Computed values

PBE predicts that a neutral Ni vacancy (V(Ni)) (site 2 of 3) in Fe3CoNi8 [Cmmm, #65] (calculated in a cell of 24 atoms) has a mean density of states in a window of roughly ±0.4 eV centred on E_F of 0.818 states/eV per atom, a spin polarization ratio near the Fermi energy of -55.11 %, a net μ_spin per cell of 30.13 Bohr magnetons and a largest local magnetic moment (spin contribution) of 2.933 Bohr magnetons.

PBEsol gives a neutral Ge-on-Si antisite (Ge(Si)) (next to 4 Ge) in Ge3Si2 [R-3m, #166] (calculated in a cell of 30 atoms) an average outward movement of the atoms coordinating the defect site of 0.039 Å and a maximum displacement of a host atom from its unrelaxed position of 0.042 Å.

PBEsol+D3 predicts that a (001) slab of rutile tin dioxide [P4_2/mnm, #136] (film 8.0 angstroms in thickness) has a calculated minimum direct energy gap of 0.559 eV. As measured, SnO2 (P42/mnm) has a band gap of 3.6 eV (n-type).

HSE06@PBE gives a (11-20) slab of CdMgSTe [P3m1, #156] (film 4.3 angstroms in thickness) a CBM depth below vacuum of 3.15 eV.

PBE gives tetragonal BTO [P4mm, #99] a cell volume per atom of 13.5 Å³/atom. As measured, it has a volume of 12.85 Å³/atom (diffraction).

RPBE predicts that substitutional S on the As site (S(As)) (site 3 of 3) in Ga2AsSb [P3m1, #156] (site fraction 1/9) (remark: doubtful: it includes the strain energy of another functional's geometry) has an energy of substitution of 0.04 eV.

PBEsol predicts that Nb2TaCN2 [I4mm, #107] has a cell volume per atom of 10.7 Å³/atom.

PBE predicts that Ba2PCl [R-3m, #166] (remark: doubtful: it includes the strain energy of another functional's geometry) has an E_form of -1.71 eV per atom.

PBEsol predicts that a neutral O vacancy (V(O)) (site 2 of 4) in HfZrTi2O8 [P2, #3] (24-atom cell, chemical potentials of the pure elements) has a defect formation enthalpy ΔH_f of 5.87 eV.

MS2 predicts that a 2D form of 1T-tin diselenide (2L) has a CBM depth below vacuum of 5.21 eV. When SnSe2 (P-3m1) is measured, the electron affinity is 5.18 eV (n-type).

r2SCAN predicts that Ba6N2AsP [Fm-3m] (remark: doubtful: the gap is so narrow that the bands may be inverted) has an electron band mass of 0.29 m_0.

HSE06@PBE predicts that a (001) film of HfO2 (about 10 Å thick, with S for the outermost O) has a calculated minimum direct energy gap of 4.020 eV.

r2SCAN+rVV10 predicts that GaAlSb2 [Pmc2_1, #26] has a calculated largest energy gap near the Fermi level of 0.797 eV and a calculated highest occupied to lowest unoccupied eigenvalue gap of 0.797 eV.

PBE predicts that a neutral Li interstitial defect (Li(i)) in Ge5Si3 [P3m1, #156] (calculated in a cell of 32 atoms) has a maximum displacement of a host atom from its unrelaxed position of 0.047 Å.

HSE06@PBE predicts that a 2D form of Hf4S5Se3 [Cm, #8] (1-layer-thick film) has a calculated band gap of 1.75 eV.

LDA gives a 2D form of In3AlGa2S3Se3 a mean 2D Young's modulus of 67.68 N/m.